Calculated properties

Within DFT-HSE06, AuFeBa2N in P4/mmm is found to have a volume per atom of 25 Å³/atom.
Ag2AcBSeS3 in P1 was studied in DFT-r2SCAN, where its volume per atom equals 21 Å³/atom.
Lu6P3TeSe2 in C2/m was studied in DFT-PBEsol, where its E_form equals -1.6 eV per atom.
Ti3NiRh2 in P4/mmm (on the lattice of Ti3IrRh2) was studied in DFT-PBEsol, where its electronic DOS in a window of about ±0.2 eV centered on the Fermi energy equals 1.357 states/eV per atom.
Within PET-OMat-S (machine-learned potential), Hf3VP4 in P3m1 is found to have a lowest Γ-point phonon frequency excluding acoustic modes (imaginary reported as negative) of 85.24 1/cm.
CuIrMg4 in I422 was studied in PET-OMAD-S (machine-learned potential), where its lowest Γ-point phonon frequency excluding acoustic modes (imaginary reported as negative) equals 102.2 1/cm.
Ba2Zn2OSe2F2 in I4/mmm was studied in DFT-PBEsol, where its volume per atom equals 19 Å³/atom.
CdMg2BN3 in P63/mmc was studied in PET-OMat-S (machine-learned potential), where its bulk modulus B0 equals 95 GPa.
Experimentally, unstrained TaSe2 (P63/mmc) has a volume of 21.75 Å³/atom (diffraction). Within rVV10, 1T-TaSe2 in P-3m1 (+0.8% uniaxial strain along [11-20]) is found to have a volume per atom of 23 Å³/atom.
Within rMS-RPBEl, LiICl2 in R-3m (remark: doubtful: it relaxed to a cell whose proportions differ from the given one's by over 8%) is found to have an E_form of -0.8 eV per atom.
Zr3S5Te in P3m1 (ε_[11-20] = +1.5%, uniaxial) was studied in r²SCAN+D3(BJ), where its lowest Γ-point phonon frequency excluding acoustic modes (imaginary reported as negative) equals 21.63 1/cm.
Within HISS, TaLaCa2O6 in C2/m is found to have a computed band-gap energy of 5.7 eV.
Within PET-OMat-S (machine-learned potential), Al3Ru4Ta in P4/mmm is found to have an E_form of -0.7 eV per atom.
Within r²SCAN+rVV10, InVO4 (indium vanadate) in I41/amd is found to have an E_form of -2.3 eV per atom.
Within DFT-r2SCAN, Ba2MgAlBO6 in R3m is found to have a calculated density of 4.872 g cm⁻³, an avg. NN distance rNN of 1.813 Å, a lattice parameter a of 5.628 Å, a c-axis lattice parameter of 16.13 Å, a mean bond length at the B site for 3-fold coordination of 1.396 Å and a mean bond length at the Al site for 3-fold coordination of 1.678 Å.
Within DFT-PBEsol, Zn4BeS5 in I-4m2 (ε_biax = +2.4% in the (001) plane) (remark: without LO-TO splitting) is found to have a highest phonon wavenumber at q = 0 (without LO–TO splitting) of 536 1/cm.
Within DFT-r2SCAN, BaAgZn2Ga in Imm2 (at 2 GPa) is found to have an electronic DOS in a window of about ±0.2 eV centered on the Fermi energy of 0.415 states/eV per atom.
TaLaMg2O6 in R-3 was studied in DFT-PBEsol, where its lowest Γ-point phonon frequency excluding acoustic modes (imaginary reported as negative) equals 74.15 1/cm, its direction-averaged optical dielectric constant equals 4.347, its n_avg (long-wavelength limit, mean over directions) equals 2.085 and its birefringence (ne − no) equals 0.055.
Pb2Cr in I4/mmm was studied in DFT-HSE06 (remark: not the ground state; doubtful: it relaxed to a cell whose proportions differ from the given one's by over 8%), where its volume per atom equals 26 Å³/atom.
Within SOGGA, HfTaN2 in I41/amd is found to have a volume per atom of 11 Å³/atom.
Li2Ni3Si in R-3m was studied in DFT-r2SCAN, where its electronic DOS in a window of about ±0.2 eV centered on the Fermi energy equals 0.434 states/eV per atom.
NbTa5C6 in P-3m1 was studied in PET-OMat-S (machine-learned potential), where its Voigt–Reuss–Hill shear modulus equals 174.5 GPa, its Young's modulus (Voigt–Reuss–Hill average) equals 441.4 GPa, its elastic stiffness c11 equals 533.1 GPa, its elastic stiffness c12 equals 183.2 GPa, its elastic stiffness c13 equals 221.6 GPa and its elastic stiffness c33 equals 493.7 GPa.
Within DFT-HSE06, CdZnLa3 in Cmcm is found to have an E_form of -0.3 eV per atom.
YAt3 in Cmcm was studied in DD-r²SCANH, where its computed band-gap energy equals 2.4 eV.
Within DFT-r2SCAN, Sc2PN in P4/mmm is found to have a volume per atom of 15 Å³/atom.
Within optB88-vdW, 1T-silicon ditelluride (ε_[11-20] = +1%, uniaxial) (remark: doubtful) is found to have an electronic DOS in a window of about ±0.2 eV centered on the Fermi energy of 0.482 states/eV per atom.
TiTa3C2 in Pm was studied in DFT-r2SCAN, where its electronic DOS in a window of about ±0.2 eV centered on the Fermi energy equals 0.569 states/eV per atom, its orientationally averaged unscreened plasma frequency equals 3.628 eV and its ρ × λ (directional average) equals 14.50 10⁻¹⁶ Ω m².
Within DFT-PBEsol, Bi2WO6 in Aea2 (-0.75% uniaxial strain along [010]) is found to have a lowest Γ-point phonon frequency excluding acoustic modes (imaginary reported as negative) of -40.76 1/cm, a direction-averaged optical dielectric constant of 6.370 and a n_avg (long-wavelength limit, mean over directions) of 2.524.
Within PET-OMAD-S (machine-learned potential), HfY2As3 in P-3m1 is found to have a Voigt–Reuss–Hill shear modulus of 57.19 GPa, a Young's modulus (Voigt–Reuss–Hill average) of 143.2 GPa, an elastic stiffness c11 of 167.9 GPa, an elastic stiffness c12 of 50.02 GPa, an elastic stiffness c13 of 70.14 GPa and an elastic stiffness c33 of 147.8 GPa.
C15 NbCr2 in Fd-3m (+2.4% uniaxial strain along [110], other dimensions held) was studied in DFT-r2SCAN, where its lowest Γ-point phonon frequency excluding acoustic modes (imaginary reported as negative) equals 185.4 1/cm.
AlYOSe2 in P4/nmm was studied in DFT-PBEsol (remark: without LO-TO splitting), where its highest phonon wavenumber at q = 0 (without LO–TO splitting) equals 529 1/cm.
Experimentally, unstrained SnNi3 (P63/mmc) has a band gap of 0 eV (metallic, no gap). Within DFT-r2SCAN, L12 SnNi3 (ε_[001] = +1.6%, uniaxial) is found to have a computed band-gap energy of 0.0 eV.